Compound & Symmetry & System & Functional & Remark & Result & experiment \\
\hline
bismuth ferrite (BiFeO$_3$) & R3c, #161 & +1% biaxial strain parallel to (0001), zero out-of-plane strain & revTPSS & not the ground state & calculated band gap 0.00 eV & - \\
SiO2 & P6322 & - & HSE06 & - & calculated direct band gap 7.227 eV & SiO2 (P42/mnm): optical gap = 8.75 eV (single crystal, 290 K, optical absorption threshold) \\
MgLu2S4 & Fd-3m & started as I41/amd & PBEsol & - & cell parameter a 10.86 angstrom; density 5.212 g/cm³; mean nearest-neighbor separation 2.518 angstrom; minimum pair distance r$_{min}$ around Mg sites 2.465 angstrom & a = 10.949 Å (diffraction) \\
rutile (titanium dioxide) & - & ε$_{biax}$ = -1.2% in the (100) plane & LDA+U & - & calculated band gap 2.10 eV & unstrained TiO2 (rutile, P42/mnm): band gap = 3.0 eV (bulk) \\
ordered NiGe$_{0.625}$Si$_{0.375}$ & Pm, #6 & - & SevenNet-0 (machine-learned potential) & without LO-TO splitting & maximum zone-center phonon frequency (no LO-TO splitting) 334 cm-1 & - \\
BaSrZr$_2$O$_6$ & Amm2, #38 & uniaxial strain ε = -2.4% along [001] & HSE06 & - & calculated direct band gap 4.969 eV & - \\
TlSbO$_2$ & P4mm, #99 & -2.25% biaxial strain parallel to (001), zero out-of-plane strain & PBE+D3(BJ) & - & mean nearest-neighbor separation 2.190 angstrom; shortest Tl–neighbor distance in the first coordination shell 2.512 angstrom; largest Tl–ligand distance in the first coordination shell 2.512 angstrom & - \\
Sr$_2$ZrNbO$_6$ & Pmm2, #25 & - & PBEsol & - & E$_f$ -3.13 eV/atom & - \\
GaB3P4 & P-43m & - & PET-MAD-S 1.6 (machine-learned potential) & - & K$_0$ 141 GPa & - \\
Ge$_2$VO$_4$ & P4$_2$/mbc, #135 & - & PBE+U & - & net spin moment 0.00 μB per atom & - \\
CdSnHg2Se4 & Pmmm & -4.5% biaxial strain in the (001) plane & r2SCAN & doubtful: the k-mesh, or the interpolation on it, may be too coarse & mean density of states in a window of roughly ±0.2 eV centred on E$_F$ 0.177 states/eV per atom & - \\
Hf$_3$Zr$_2$TiN$_6$ & Cm, #8 & - & MACE-MPA-0 (machine-learned potential) & - & K$_0$ 267 GPa & - \\
HfZrN2 & P-6m2 & - & WC & - & mean density of states in a window of roughly ±0.4 eV centred on E$_F$ 0.266 states/eV per atom & - \\
In3GaN4 & P-43m & - & HSE06 & - & calculated direct band gap 1.000 eV & - \\
B2 TiRu & Pm$\bar{3}$m, #221 & - & PBEsol & - & cell volume per atom 14.1 Å^3/atom & volume = 14.47 Å³/atom (diffraction) \\
YCd$_4$BiO$_4$ & P4/mmm, #123 & - & SevenNet-l3i5 (machine-learned potential) & without LO-TO splitting & maximum zone-center phonon frequency (no LO-TO splitting) 407 cm-1 & - \\
ordered In$_{0.6}$Ga$_{0.4}$As & Cm, #8 & -3% biaxial strain parallel to (100), zero out-of-plane strain & PBE & - & elastic strain energy 22.47 meV atom⁻¹; mean in-plane stress σ$_∥$ (positive = tensile) -4.473 GPa & - \\
LaAlO3 & P3m1 & - & PBEsol & - & calculated band gap 2.33 eV & LaAlO3 (perovskite, R-3c): band gap = 5.6 eV \\
CoNi$_3$Si$_8$ & Pmmm, #47 & [001]–[100] shear strain: +3.38% & PBE & - & mean density of states in a window of roughly ±0.4 eV centred on E$_F$ 0.182 states/eV per atom & - \\
Au$_2$HgGeS$_4$ & I$\bar{4}$2m, #121 & - & PBE & doubtful: it includes the strain energy of another functional's geometry & E$_f$ -0.07 eV/atom & - \\
GeAsO$_3$ & Fm$\bar{3}$m, #225 & - & SevenNet-l3i5 (machine-learned potential) & - & cell volume per atom 11.8 Å^3/atom & - \\
GeZr$_2$O$_6$ & C2, #5 & - & PBEsol & - & calculated band gap 4.11 eV & - \\
sulvanite copper niobium sulfide & P$\bar{4}$3m, #215 & uniaxial strain ε = +1% along [001] & MACE-MPA-0 (machine-learned potential) & without LO-TO splitting & maximum zone-center phonon frequency (no LO-TO splitting) 408 cm-1 & unstrained Cu3NbS4 (P-43m): highest zone-centre phonon = 440 cm⁻¹ (infrared reflectivity) \\
Al$_3$NPSb & P3m1, #156 & +3% strain along the [11$\bar{2}$0] axis, no transverse cell relaxation & PBEsol & - & mean density of states in a window of roughly ±0.2 eV centred on E$_F$ 0.255 states/eV per atom; elastic strain energy 4.506 meV atom⁻¹; stress along the uniaxial loading direction (positive for tension) 2.743 GPa & - \\